DFT results

* hexagonal ordered Mo$_{0.5}$W$_{0.5}$Te$_2$ (space group P$\bar{6}$m2), under an applied pressure of 3 GPa: r2SCAN+rVV10 calculated minimum direct band gap 0.894 eV
* orthorhombic Sn$_2$CGe (space group Pmn2$_1$): MACE-MPA-0 (machine-learned potential) (remark: without LO-TO splitting) highest optical phonon frequency at Γ 456 cm^-1
* trigonal ordered W$_{0.375}$Mo$_{0.625}$N (space group P3m1), under an applied pressure of 6 GPa: MS2 density of states N(E) averaged over approximately E$_F$ ± 0.4 eV 0.349 states/eV per atom
* orthorhombic ordered Ba$_{0.5}$Sr$_{0.5}$HfO$_3$ (space group Cmmm), uniaxial [100] strain of +1.5%: HSE06@PBE calculated minimum direct band gap 5.558 eV
* cubic CeOTe (space group F$\bar{4}$3m): B3LYP calculated minimum direct band gap 1.888 eV
* tetragonal aluminum orthoniobate (AlNbO$_4$) (space group P$\bar{4}$m2): optB88-vdW atomic volume 10.1 Å³/atom
* orthorhombic ordered Zr$_{0.5}$Ti$_{0.5}$Si (space group Pmmm): MACE-MPA-0 (machine-learned potential) atomic volume 16.6 Å³/atom
* trigonal Cu$_2$FeSSe$_2$ (space group P3m1), uniaxial [11$\bar{2}$0] strain of +1%: PBEsol atomic volume 17.6 Å³/atom
* L10 MnGa (space group P4/mmm): PBE lowest Γ-point phonon frequency excluding acoustic modes (imaginary reported as negative) 148.2 cm^-1
* RbKAl2H8 (space group Cmmm): PBEsol direction-averaged hole mass m$_h$ (harmonic mean) 0.800 m₀
* monoclinic NaAuBr$_3$ (space group C2/m), applied [001]–[010] shear of +1.12%: PBE average distance from each atom to its closest neighbor 2.586 angstrom, shortest center-to-vertex distance in the Au coordination polyhedron 2.477 angstrom, distance from gold to the furthest atom in its first coordination sphere 2.521 angstrom
* trigonal ordered Mg$_{0.2}$Zn$_{0.8}$O (space group P3m1), P3m1 configuration, 20% heteroatomic pairs: HSE06@PBE calculated minimum direct band gap 2.765 eV [experiment: Mg0.2Zn0.8O (alloy, Fm-3m): smallest direct gap 4.73 eV (film, abstract says band gap)]
* Ni5Se8 (space group C2/m): r2SCAN+rVV10 (remark: doubtful: it includes the strain energy of another functional's geometry) formation energy -0.33 eV/atom
* cubic Ti$_3$Ag (space group Pm$\bar{3}$m): revPBE density of states at the Fermi level 2.376 states/eV per atom, average band velocity magnitude at E$_F$ 1.408 10⁵ m/s
* orthorhombic FeNiCdZn (space group Pmm2), under biaxial strain of -2.4% in the (001) plane: MACE-MPA-0 (machine-learned potential) E(ε) − E(0) 8.037 meV per atom, direction-averaged in-plane stress σ$_{ip}$ (positive for tension) -3.717 GPa
* monoclinic Zr$_3$CN$_2$ (space group C2/m), +3% [100] uniaxial strain, lateral dimensions fixed: PBE average distance from each atom to its closest neighbor 2.316 angstrom, shortest center-to-vertex distance in the C coordination polyhedron 2.302 angstrom, distance from carbon to the furthest atom in its first coordination sphere 2.372 angstrom
* orthorhombic FePtNi$_6$ (space group Cmcm), under biaxial strain of +0.75% in the (010) plane: rVV10 density of states N(E) averaged over approximately E$_F$ ± 0.4 eV 1.193 states/eV per atom, spin polarization near the Fermi level -50.91 %, maximum spin magnetic moment on a single atom 2.841 Bohr magnetons
* LaAs3O8 (space group Cm): r2SCAN+D3(BJ) calculated bandgap energy 2.47 eV
* NiAs-type manganese monoselenide, under biaxial strain of +1% in the (0001) plane: r²SCAN net magnetization 0.00 Bohr magnetons per atom
* perovskite potassium trifluoromagnesate: optB88-vdW calculated bandgap energy 7.33 eV
* W3MoSe8 (space group Pmm2): GFN1-xTB (tight binding) direction-averaged hole mass m$_h$ (harmonic mean) 0.760 m₀
* Hf2V3N5 (space group R-3m): PBEsol atomic volume 9.6 Å³/atom
* tungsten sulfide selenide (WSeS), atomically thin sheet, uniaxial strain of +0.75% parallel to the shortest primitive vector: HSE06@PBE (remark: doubtful) conduction band minimum below the vacuum level 3.28 eV
* anatase-type ZrO2 (space group I41/amd): LDA energy relative to the fluorite phase 54.62 meV per atom
* ScAl2P2As (space group P-6m2): PBE+D3(BJ) (remark: doubtful: the gap is so narrow that the bands may be inverted) electron effective mass m* 0.17 m₀
* Li2SeO (space group P-6m2): revPBE+D3(BJ) density of states N(E) averaged over approximately E$_F$ ± 0.2 eV 0.141 states/eV per atom
* cubic SrTl (space group Pm$\bar{3}$m), under biaxial strain of +2.4% in the (001) plane: MACE-MPA-0 (machine-learned potential) E(ε) − E(0) 6.178 meV per atom, direction-averaged in-plane stress σ$_{ip}$ (positive for tension) 1.169 GPa
* tetragonal PbHgSe$_2$ (space group P$\bar{4}$m2): PBEsol ρ$_{calc}$ 6.978 g/cc, average distance from each atom to its closest neighbor 2.740 angstrom, a 4.534 angstrom, c lattice constant 6.548 angstrom, mean bond length between the Pb site and its 4 nearest neighbours 2.926 angstrom
* hexagonal MgCo$_6$Ge$_6$ (space group P6/mmm): vdW-DF-cx density of states N(E) averaged over approximately E$_F$ ± 0.4 eV 0.561 states/eV per atom
* orthorhombic CsYCrO$_4$ (space group Pbcm): PBE+U atomic volume 15.6 Å³/atom
* Zr2CSi (space group Pmmn), at 1.5 GPa: LAK density of states N(E) averaged over approximately E$_F$ ± 0.2 eV 0.207 states/eV per atom
* monoclinic Si$_5$C$_3$ (space group Pm), uniaxial [100] strain of +1%: PBEsol density of states N(E) averaged over approximately E$_F$ ± 0.2 eV 0.146 states/eV per atom, E(ε) − E(0) 1.018 meV per atom, σ$_{uniaxial}$ (tensile > 0) 2.831 GPa